## TiTa2W8 (space group C2/m)
HISS results
density of states within about 0.4 eV of the Fermi level: 0.449 states/eV per atom

## RbFeO₆I (space group P312)
hybrid DFT (HSE06) results
largest spin moment on one atom: 1.977 μB

## SnGe7C2 (space group I-4m2), -0.75% uniaxial strain along [100]
DFT (r2SCAN) results
calculated band gap: 0.00 eV

## post-perovskite MgGeO₃, +2% (100) biaxial strain
PET-OMAD-S (machine-learned potential) results
energy relative to the unstrained cell: 9.612 meV/atom
mean in-plane stress, positive in tension: 7.978 GPa

## NdIrInGa₄ (space group P4/mmm)
DFT (PBEsol) results
density of states within about 0.2 eV of the Fermi level: 0.928 states/eV per atom
spin polarisation near the Fermi level: 65.76 %
largest spin moment on one atom: 2.990 μB

## LiCuGa₂Te₄ (space group I4̄2m)
DFT (r2SCAN) results
hole mass (harmonic mean over directions): 0.260 m_e

## NpSn3 (space group P4/mmm)
DFT (PBEsol) results
density: 10.33 g/cm³
mean distance to the nearest neighbour: 3.224 Å
lattice constant a: 4.586 Å
lattice constant c: 4.534 Å
mean distance from the Sn site to its 12 nearest neighbours: 3.230 Å

## Sc₅PdGa₄ (space group P4/mmm)
PBEsol+DMFT results
largest lasting moment of a d shell in the paramagnet: 0.022 μB
largest instantaneous moment of a d shell: 0.771 μB
mass enhancement of the quasiparticles: 1.002

## Mg2PdAl (space group P4/mmm), -1.2% uniaxial strain along [100]
DFT (r2SCAN) results
volume: 16.8 Å³ per atom

## TiAgSi₂ (space group P4/nmm)
DFT (PBEsol) results
calculated band gap: 0.00 eV

## Sc₃MoN₄ (space group P2/c)
PET-OMat-S (machine-learned potential) results
remark: without LO-TO splitting
top optical phonon: 622 cm⁻¹

## Ta₃W₆Mo₂ (space group C2/m)
DFT (r2SCAN) results
density of states within about 0.4 eV of the Fermi level: 0.417 states/eV per atom

## ZnMnO₃ (space group Cmcm)
DFT (PBEsol) results
net moment: 0.60 μB per atom

## MnZnF₄ (space group Pnc2)
r2SCAN50 results
remark: not the ground state
volume: 11.8 Å³ per atom

## C₄H₄N₈O₂ (space group P2₁/c), under uniaxial strain of -2.4% in the [001] direction
DFT (r2SCAN) results
hole mass (harmonic mean over directions): 3.214 m_e

## MnS (space group I4̄m2)
HSE03 results
volume: 22.2 Å³ per atom
lab value: MnS (F-43m): volume 21.95 Å³/atom (diffraction)